{"formula": "Dy2Ba3P4S16", "sg": "Pbcn, No. 60", "xc": "DFT-PBE", "formation energy [eV/atom]": -1.2}
{"formula": "Fe2As", "sg": "P4/nmm, No. 129", "xc": "OFR2", "lattice constant a [Å]": 3.751, "lattice constant c [Å]": 5.573, "measured": "a = 3.63, c = 5.98 Å (C38)"}
{"formula": "Ti2CS MAX phase", "xc": "DFT-PBE", "lattice constant a [Å]": 3.203, "lattice constant c [Å]": 11.259, "measured": "a = 3.208, c = 11.21 Å (powder, 298 K, synchrotron X-ray diffraction)"}
{"formula": "2H-MoSe2", "sg": "P6_3/mmc, No. 194", "xc": "RPBE", "remark": "it relaxed far from the starting structure; from a calculation that gave no moduli", "elastic constant C11 [GPa]": 119, "elastic constant C12 [GPa]": 27.9, "elastic constant C13 [GPa]": 0.3, "elastic constant C33 [GPa]": 1.3, "elastic constant C44 [GPa]": 0.0, "elastic constant C66 [GPa]": 45.5, "measured": "C11 = 191 GPa (single crystal, micro-Brillouin light scattering), C12 = 49 GPa (single crystal, micro-Brillouin light scattering), C33 = 54.9 GPa (femtosecond pump-probe), C44 = 18.8 GPa (single crystal, micro-Brillouin light scattering), C66 = 71 GPa (single crystal, micro-Brillouin light scattering)"}
{"formula": "GaTi2N MAX phase", "xc": "optB88-vdW", "isotropic shear modulus [GPa]": 108, "isotropic Young's modulus [GPa]": 265, "isotropic Poisson's ratio": 0.225, "elastic constant C11 [GPa]": 297, "elastic constant C12 [GPa]": 80.6, "elastic constant C13 [GPa]": 102}
{"formula": "Al2Co3Si3O12", "sg": "Ia-3d, No. 230", "xc": "vdW-DF2", "volume [Å³/atom]": 10, "measured": "volume = 9.40 Å³/atom (diffraction)"}
{"formula": "NaH3Se2O6", "sg": "P2_1/c, No. 14", "case": "based on the r2SCAN crystal structure", "xc": "DD-RSH-CAM with spin-orbit coupling", "calculated band gap [eV]": 8.1, "measured": "optical gap = 4.95 eV (α, single crystal, 293 K, optical absorption edge)"}
{"formula": "HgCs2Cl4", "sg": "Pnma, No. 62", "xc": "HSE06+D3", "formation energy [eV/atom]": -1.7}